| Compound | Symmetry | measured | Functional | Remark | Result |
|---|---|---|---|---|---|
| C15 Rh2La | Fd-3m | - | r²SCAN+rVV10 | - | formation energy -0.7 eV/atom |
| half-Heusler HfNiSn | F-43m | band gap = 0.49 eV (roughly, above 200 K, from the activation of conduction, on a single crystal) | r²SCAN+D3 | - | computed band gap 0.5 eV |
| Cs2AgSbCl6 double perovskite | Fm-3m | a = 10.664 Å (single crystal, 213 K, single-crystal X-ray diffraction) | PBE | - | lattice constant a 10.848 Å |
| spinel Cr2CoO4 | - | volume = 10.34 Å³/atom (diffraction) | PBEsol | - | volume 10 Å³/atom |
| C15 NbCr2 | Fd-3m | - | r²SCAN+D3 | - | magnetic moment 0.0 μB/atom |
| hexagonal ReB2 | P63/mmc | volume = 9.08 Å³/atom (diffraction) | PBE0 | - | volume 9 Å³/atom |
| portlandite CaO2H2 | - | bulk modulus = 31.6 GPa (single crystal, Brillouin scattering) | r2SCAN | - | bulk modulus 38 GPa |
| A-type Pr2O3 | P-3m1 | band gap = 3.8 eV (hexagonal) | r²SCANh | 4f levels left out | computed band gap 5.0 eV |